1. In2CuAu3Sn3(11-20) surface in P3m1, 4.6 Å film: r²SCAN (remark: doubtful) density of states within about 0.2 eV of the Fermi level 0.424 states/eV per atom
2. ordered CdSe0.75Te0.25 in P-4m2, neutral vacant tellurium site, 32-atom cell, from the pure elements: r2SCAN+D3(BJ)-ATM formation energy 2.85 eV
3. Li2TeCl6 in P-31m, sheet, 2 layers: HISS+SOC electron affinity 4.30 eV
4. Y4N2S2Se(010) surface in C2/m, 3.8 Å film: HSE06 calculated band gap 3.16 eV
5. Pd2PtSn2 in Cmc21, (100) surface, 6.5 Å film: PBEsol surface energy 1.25 J/m2
6. MgNi2AsO6 in R3, nickel-site palladium (site 2 of 2), 1 in 8: r²SCAN lattice constant a 4.968 Å, lattice constant c 13.56 Å, mean distance from the doped site to its 6 nearest neighbours 1.997 Å, change in volume per atom 1.908 %
7. double perovskite Sr2CoTeO6: PBEsol largest spin moment on one atom 2.498 μB [measured: ordered moment 2.15 μB (for Co, 2.9 K, neutron powder diffraction)]
8. ordered Sn0.125Ge0.25Si0.625 in P-42m, neutral copper interstitial, 32-atom cell, from the pure elements: r²SCAN formation energy 1.69 eV
9. Ti10Sn7(10-11) surface in P-31m, 8.7 Å film: PBEsol surface energy 1.55 J/m2
10. Ru4CoIr7 in C2: r²SCAN density 18.32 g/cm³, mean distance to the nearest neighbour 2.652 Å, lattice constant a 8.892 Å, lattice constant b 8.051 Å, lattice constant c 4.650 Å, β of the conventional cell 99.92 °
11. Rb2CaCl2I2(100) surface in I4/mmm, 10.6 Å film: r2SCAN+SOC (remark: doubtful: it includes the strain energy of another functional's geometry) surface energy 0.21 J/m2
12. KGeF3, (100) film, about 14 Å thick (on the ordered crystal's own axes), with Rb for the outermost K: PBEsol mean distance to the nearest neighbour 2.025 Å, height between the outermost atoms 11.75 Å, distance from a replaced site to the nearest atom of the rest of the film 2.764 Å
13. RaN2(010) surface in C2/c, 6.7 Å film: PBEsol surface energy 0.60 J/m2
14. HfCrCo in Amm2, cobalt-site manganese (next to 2 Co, 4 Cr and 6 Hf), 1 in 12: PBEsol substitution energy 0.15 eV
15. Mn2CoAl in F-43m, cobalt-site gallium, 1 in 8: r²SCAN (remark: doubtful: the run may have ended in a false, metastable or unconverged electronic or spin state) substitution energy 0.53 eV
16. La3AgAl3Ge2 in P-62m, (10-10) surface, 12.6 Å film: HSE03 calculated band gap 0.00 eV
17. NiTi in P2_1/m: PBEsol shortest distance between two atoms 2.511 Å
18. Sc4IrCoNi2(11-20) surface in R-3m, 11.1 Å film: r2SCAN+rVV10 work function 3.93 eV
19. SrLa7 in Immm: vdW-DF2 density of states within about 0.2 eV of the Fermi level 1.680 states/eV per atom
20. Pt2SSe2Te in P21, P substituting for Se (next to 2 Pt and 1 Te), 12.5% P: HSE06 (remark: doubtful: the run may have ended in a false, metastable or unconverged electronic or spin state) calculated widest gap near the Fermi level 1.042 eV, calculated gap between filled and empty levels 0.000 eV, net spin moment of the cell 0.250 μB, largest spin moment on one atom 0.055 μB
21. Ca2Pd6Ge3 in P31m, neutral Ge-on-Pd antisite (10-fold site), 33-atom cell, from the pure elements: HSE06 (remark: doubtful: it includes the strain energy of another functional's geometry) formation energy 0.46 eV
22. rubidium chloride (RbCl) in R3m: r²SCAN lattice constant a 4.560 Å, lattice constant c 24.06 Å
23. TiMo3S4Se4 in P3m1, neutral vacant selenium site (site 1 of 4), 36-atom cell, from the pure elements: rVV10 formation energy 2.71 eV
24. 2H-YCuO2, copper-site bismuth, 1 in 8: PBEsol (remark: doubtful: the moment doesn't fit the electron count, so bands are partly filled on this k-mesh) net spin moment of the cell 0.875 μB, largest spin moment on one atom 0.113 μB
25. MgNi6AsP3 in Amm2: MACE-MPA-0 (machine-learned potential) volume 12.3 Å³/atom
26. SnGe2Se2Te in Cmc21, (110) surface, 11.4 Å film: PET-MAD-S 1.6 (machine-learned potential) surface energy 0.08 J/m2
27. Fr2SnI4 in I4/mmm, (100) surface, 12.3 Å film: HSE06 calculated smallest direct gap 1.832 eV
28. RhPd5(101) surface in P4/mmm, 8.0 Å film: r2SCAN+SOC (remark: doubtful: it includes the strain energy of another functional's geometry) surface energy 1.91 J/m2
29. γ-nickel(II) orthosilicate: PBEsol volume 9.2 Å³/atom [measured: volume 9.30 Å³/atom (296 K, diffraction)]
30. Sc6ZnSb2 in P-62m, neutral Sb vacancy, 27-atom cell, from the pure elements: PET-OMAD-S (machine-learned potential) formation energy 3.82 eV
31. PdNb2S2Se4 in C2/m, sheet, 2 layers: r2SCAN+rVV10 mean distance to the nearest neighbour 2.459 Å, height between the outermost atoms 9.594 Å, mean spacing of the layers 6.078 Å
32. YIr3 in C2/m, (100) surface, 4.3 Å film: PBEsol surface energy 2.25 J/m2